When tetragonal Nb7Cu (space group P4/mmm, No. 123) (keeping the Nb7Au lattice) is calculated with optB88-vdW (remark: doubtful: the average over energy may be far from the value at the Fermi level itself, and can even change the other way), the D(E) averaged from about 0.2 eV below to about 0.2 eV above EF is 1.097 states/eV per atom.
We ran HSE06 on rhombohedral strontium carbonate (SrCO3) (space group R3m, No. 160) (+1% uniaxial deformation along [1-100]) (remark: without LO-TO splitting) and found that its highest Γ-point phonon frequency is 1484 cm^-1. Experimentally, unstrained SrCO3 (Pnma) has a highest zone-centre phonon of 1546 cm⁻¹ (298 K, Raman spectroscopy).
We ran PBEsol on orthorhombic TaNbSi (space group Fmmm, No. 69) and found that its volume is 15.9 Å³/atom.
We ran PBEsol on V3CrRu4 (space group Im-3m) and found that its bulk modulus B is 267 GPa.
We ran HSE12+SOC on rhombohedral In3Al2P3Sb2 (space group R3m, No. 160) and found that its calculated minimum vertical band gap is 0.215 eV.
When monoclinic PbCu2SiSe2Te2 (space group C2, No. 5) is calculated with DSH, the calculated minimum vertical band gap is 1.770 eV.
We ran r²SCAN on monoclinic Ba2YAg5S6 (space group C2/m, No. 12) and found that its volume is 23.3 Å³/atom.
When Mg2Zn3S3Se2 (space group Cm) is calculated with HSE06, the ω_max(Γ) of the simulation cell is 359.7 cm^-1 and the mixing energy relative to Zn5S3Se2 and Mg5S3Se2 in the Cm structure is 22.01 meV per atom.
When monoclinic SrGa4O7 (space group C2/c, No. 15) (+1.5% uniaxial deformation along [010]) is calculated with CHGNet 0.3.0 (machine-learned potential), the E_strained − E_unstrained is 0.851 meV per atom and the uniaxial stress (tension positive) is 1.223 GPa.
We ran r²SCAN on ZnGeO3 (space group P-1) and found that its calculated minimum vertical band gap is 2.817 eV.
We ran AM05 on orthorhombic SrRhNi (space group Imma, No. 74) (keeping the CaRhNi lattice) and found that its D(E) averaged from about 0.2 eV below to about 0.2 eV above EF is 0.762 states/eV per atom.
When hexagonal KLaPo2 (space group P63/mmc, No. 194) is calculated with vdW-DF-C09, the ΔHf is -1.25 eV atom⁻¹.
We ran SG4 on trigonal SrMg5P4 (space group P-3m1, No. 164) and found that its frequency of the lowest Γ-point optical mode (negative values denote imaginary frequencies) is 89.54 cm^-1, its mean electronic dielectric constant ε∞ is 8.843, its mean long-wavelength refractive index is 2.974 and its birefringence Δn (ne − no) is 0.101.
When velikite (Cu2HgSnS4) is calculated with vdW-DF3-opt2, the volume is 21.5 Å³/atom.
When tetragonal RbNaZnSe2 (space group I-4m2, No. 119) is calculated with PBEsol, the mean long-wavelength refractive index is 2.336.
We ran PBEsol on Pb3W2N6 (space group I4/mmm) and found that its ρ is 10.72 g/cm3, its average nearest-neighbour interatomic distance is 2.138 Å, its lattice parameter a is 3.932 Å, its lattice parameter c is 21.50 Å and its average distance from the Pb site to its first coordination shell is 2.701 Å.
We ran HSE06+D3(BJ) on trigonal TiPtSe3Te (space group P3m1, No. 156) and found that its calculated band gap is 0.00 eV.
When Zr2AgAuZn2 (space group P-6m2) is calculated with r²SCAN+rVV10 (remark: doubtful: it includes the strain energy of another functional's geometry), the ΔHf is -0.35 eV atom⁻¹.
When rock-salt AgCl (space group Fm-3m) (-1.6% uniaxial strain along [111]) is calculated with PBEsol, the E_strained − E_unstrained is 0.216 meV per atom and the uniaxial stress (tension positive) is -0.213 GPa.
We ran r²SCAN+rVV10 on Y2RuNi (space group P4/mmm) (remark: doubtful) and found that its average vF is 4.545 10⁵ m/s.
When tetragonal CsRbCd2P2 (space group P4mm, No. 99) is calculated with PBEsol, the Debye temperature derived from elastic moduli is 192.4 K.
When Mg2CdZnO4 (space group I-42m) (+2.4% biaxial strain in the (001) plane, other dimensions held) is calculated with PBEsol (remark: without LO-TO splitting), the highest Γ-point phonon frequency is 482 cm^-1.
When α-gallium oxide (+3% uniaxial deformation along [1-100]) is calculated with r²SCAN, the static k value is 15.0. When Ga2O3 (alpha, corundum, R-3c) is measured, the static permittivity is 18.01 (film, along c, 300 K, infrared ellipsometry with LST relation).
When Ra2SO (space group Imm2) is calculated with HSE06, the harmonic average of the effective mass of holes over crystal directions is 0.975 m_e and the mixing energy relative to RaO and RaS in the P63/mmc structure is 92.20 meV per atom.